Computed values

[r²SCAN] stannite-type Cu2CdSnS4: cell parameter a = 5.582 Å, c lattice constant = 10.88 Å, theoretical density = 4.765 g cm⁻³, avg. NN distance rNN = 2.356 Å, shortest Cd nearest-neighbour distance = 2.544 Å, largest Cd–ligand distance in the first coordination shell = 2.544 Å; vs experiment: a = 5.586, c = 10.834 Å (stannite, 300 K), density 4.778 g/cm³ (stannite, 300 K, X-ray)
[r²SCAN] Ca4LaB3O10 (No. 8), at 2.5 GPa: cell parameter a = 8.088 Å, b-axis lattice constant = 15.92 Å, c lattice constant = 3.601 Å, theoretical density = 3.593 g cm⁻³, avg. NN distance rNN = 1.681 Å, shortest Ca nearest-neighbour distance = 2.273 Å; vs experiment: Ca4LaB3O10 (Cm): a = 8.168, b = 16.081, c = 3.63 Å (X-ray diffraction, on the paper's own axes)
[r²SCAN] atokite (Pd3Sn): cell parameter a = 4.001 Å, theoretical density = 11.36 g cm⁻³, avg. NN distance rNN = 2.829 Å, shortest Sn nearest-neighbour distance = 2.829 Å, largest Sn–ligand distance in the first coordination shell = 2.829 Å; vs experiment: a = 3.97 Å (cubic (fcc))
[HSE06] LiO (No. 136), -1% biaxial strain in the (001) plane: cell parameter a = 4.724 Å, c lattice constant = 3.437 Å, theoretical density = 1.986 g cm⁻³, avg. NN distance rNN = 1.699 Å, shortest O nearest-neighbour distance = 1.490 Å, largest O–ligand distance in the first coordination shell = 1.490 Å; vs experiment: unstrained LiO (hexagonal, P63/mmc): density 2.31 g/cm³ (298 K)
[r²SCAN] Cs5K3S2Se2 (Cm), -1.2% uniaxial strain along [100]: cell parameter a = 18.66 Å, b-axis lattice constant = 5.740 Å, c lattice constant = 9.891 Å, theoretical density = 3.195 g cm⁻³, avg. NN distance rNN = 3.396 Å, shortest S nearest-neighbour distance = 3.285 Å
[r²SCAN] AlBP2 (R3m), at 6 GPa: cell parameter a = 3.459 Å, c lattice constant = 17.62 Å, theoretical density = 2.721 g cm⁻³, avg. NN distance rNN = 2.054 Å, shortest P nearest-neighbour distance = 1.949 Å, largest P–ligand distance in the first coordination shell = 2.328 Å
[HSE06] Ca2Cd3Se4Te (Cm): cell parameter a = 13.11 Å, b-axis lattice constant = 5.891 Å, c lattice constant = 9.262 Å, theoretical density = 5.606 g cm⁻³, avg. NN distance rNN = 2.823 Å, lattice parameter β (conventional cell) = 134.5 deg
[r2SCAN+rVV10] Ga2Se2Te (R-3m), -0.5% biaxial strain in the (0001) plane: cell parameter a = 3.757 Å, c lattice constant = 28.79 Å, theoretical density = 6.016 g cm⁻³, avg. NN distance rNN = 2.583 Å, shortest Te nearest-neighbour distance = 2.960 Å, largest Te–ligand distance in the first coordination shell = 2.960 Å
[r²SCAN] In3Al2P2As3 (No. 160): cell parameter a = 4.135 Å, c lattice constant = 50.80 Å, theoretical density = 4.537 g cm⁻³, avg. NN distance rNN = 2.488 Å
[r²SCAN] TiPdAu2 (No. 59): cell parameter a = 4.730 Å, b-axis lattice constant = 5.483 Å, c lattice constant = 4.970 Å, theoretical density = 14.12 g cm⁻³, avg. NN distance rNN = 2.736 Å
[r²SCAN] MgBe2N2 (P-3m1): cell parameter a = 2.940 Å, c lattice constant = 5.059 Å, theoretical density = 3.084 g cm⁻³, avg. NN distance rNN = 1.851 Å; vs experiment: a = 2.955, c = 5.088 Å (diffraction)
[r²SCAN] ordered Sn0.25Si0.25Ge0.5 (No. 156), at 3 GPa: cell parameter a = 4.050 Å, c lattice constant = 6.737 Å, theoretical density = 5.069 g cm⁻³, avg. NN distance rNN = 2.465 Å, shortest Ge nearest-neighbour distance = 2.433 Å, largest Ge–ligand distance in the first coordination shell = 2.544 Å
[r²SCAN] Zr4PdAg (No. 123): cell parameter a = 3.296 Å, c lattice constant = 11.42 Å, theoretical density = 7.753 g cm⁻³, avg. NN distance rNN = 2.959 Å, average distance between Pd and its 8 nearest neighbours = 2.900 Å
[r²SCAN] MgAl2O4 spinel (Fd-3m): cell parameter a = 8.078 Å, theoretical density = 3.585 g cm⁻³, avg. NN distance rNN = 1.919 Å, shortest Mg nearest-neighbour distance = 1.939 Å, largest Mg–ligand distance in the first coordination shell = 1.939 Å; vs experiment: a = 8.083 Å (face-centred cubic), density 3.55 g/cm³ (spinel)
[r²SCAN] RbMgTlF4 (No. 107), -1.2% biaxial strain in the (001) plane: cell parameter a = 3.982 Å, c lattice constant = 14.20 Å, theoretical density = 5.756 g cm⁻³, avg. NN distance rNN = 2.225 Å, shortest Tl nearest-neighbour distance = 2.817 Å, largest Tl–ligand distance in the first coordination shell = 3.044 Å
[r²SCAN] Na2YBiTe4 (No. 10): cell parameter a = 7.749 Å, b-axis lattice constant = 4.455 Å, c lattice constant = 7.950 Å, theoretical density = 5.463 g cm⁻³, avg. NN distance rNN = 3.149 Å, lattice parameter β (conventional cell) = 108.9 deg
[HSE06] CdZn2In2O6 (No. 160): cell parameter a = 3.447 Å, c lattice constant = 43.17 Å, theoretical density = 6.378 g cm⁻³, avg. NN distance rNN = 2.043 Å
[HSE06] LiSc2NbO6 (No. 146), +4.5% biaxial strain in the (0001) plane: cell parameter a = 5.509 Å, c lattice constant = 14.06 Å, theoretical density = 3.852 g cm⁻³, avg. NN distance rNN = 2.027 Å, shortest O nearest-neighbour distance = 1.921 Å, largest O–ligand distance in the first coordination shell = 2.269 Å
[r²SCAN] Pd2Ni (No. 139), +2% uniaxial strain along [001]: cell parameter a = 2.722 Å, c lattice constant = 11.08 Å, theoretical density = 10.99 g cm⁻³, avg. NN distance rNN = 2.590 Å, shortest Pd nearest-neighbour distance = 2.590 Å, largest Pd–ligand distance in the first coordination shell = 2.829 Å
[r²SCAN] CuPS3 (No. 136), at 8 GPa: cell parameter a = 4.848 Å, theoretical density = 3.619 g cm⁻³, avg. NN distance rNN = 2.066 Å, shortest Cu nearest-neighbour distance = 2.216 Å, largest Cu–ligand distance in the first coordination shell = 2.216 Å, (V − V0)/V0 = -16.97 %; vs experiment: CuPS3 (P42/mnm) at ambient pressure: a = 5.256, c = 15.066 Å (X-ray diffraction)
[r²SCAN] ordered BaSe0.25Te0.75 (No. 65): cell parameter a = 9.852 Å, b-axis lattice constant = 13.92 Å, c lattice constant = 4.920 Å, theoretical density = 4.975 g cm⁻³, avg. NN distance rNN = 3.446 Å, shortest Te nearest-neighbour distance = 3.482 Å
[r²SCAN] In7P2As4Sb (No. 160): cell parameter a = 4.323 Å, c lattice constant = 74.24 Å, theoretical density = 5.335 g cm⁻³, avg. NN distance rNN = 2.623 Å
[r²SCAN] ordered Sc0.5In0.5N (No. 166), +0.8% biaxial strain in the (0001) plane: cell parameter a = 3.291 Å, c lattice constant = 15.62 Å, theoretical density = 6.383 g cm⁻³, avg. NN distance rNN = 2.287 Å, shortest Sc nearest-neighbour distance = 2.271 Å, largest Sc–ligand distance in the first coordination shell = 2.271 Å
[r²SCAN] vacancy-ordered double perovskite Rb2SnCl6: cell parameter a = 10.18 Å, theoretical density = 3.163 g cm⁻³, avg. NN distance rNN = 2.704 Å, shortest Sn nearest-neighbour distance = 2.448 Å, largest Sn–ligand distance in the first coordination shell = 2.448 Å; vs experiment: a = 10.137 Å (cubic, 293 K, X-ray diffraction)
[HSE06] SrMoF6 (No. 149): cell parameter a = 5.468 Å, c lattice constant = 5.329 Å, theoretical density = 3.580 g cm⁻³, avg. NN distance rNN = 2.014 Å, shortest Sr nearest-neighbour distance = 2.439 Å, largest Sr–ligand distance in the first coordination shell = 2.439 Å
[r²SCAN] HfIrCu (No. 63), -0.75% biaxial strain in the (010) plane: cell parameter a = 4.160 Å, b-axis lattice constant = 9.174 Å, c lattice constant = 5.019 Å, theoretical density = 15.06 g cm⁻³, avg. NN distance rNN = 2.602 Å, shortest Hf nearest-neighbour distance = 2.703 Å
[r²SCAN] Nb2AuC (No. 194): cell parameter a = 3.162 Å, c lattice constant = 13.84 Å, theoretical density = 10.95 g cm⁻³, avg. NN distance rNN = 2.362 Å; vs experiment: a = 3.175, c = 14.062 Å (powder, X-ray diffraction)
[r²SCAN] Cu5Ga (Cmmm): cell parameter a = 3.658 Å, b-axis lattice constant = 10.68 Å, c lattice constant = 3.662 Å, theoretical density = 8.994 g cm⁻³, avg. NN distance rNN = 2.535 Å, shortest Cu nearest-neighbour distance = 2.516 Å
[r²SCAN] ZnCd2Al2Se6 (No. 1): cell parameter a = 7.132 Å, b-axis lattice constant = 7.145 Å, c lattice constant = 7.736 Å, theoretical density = 4.668 g cm⁻³, avg. NN distance rNN = 2.430 Å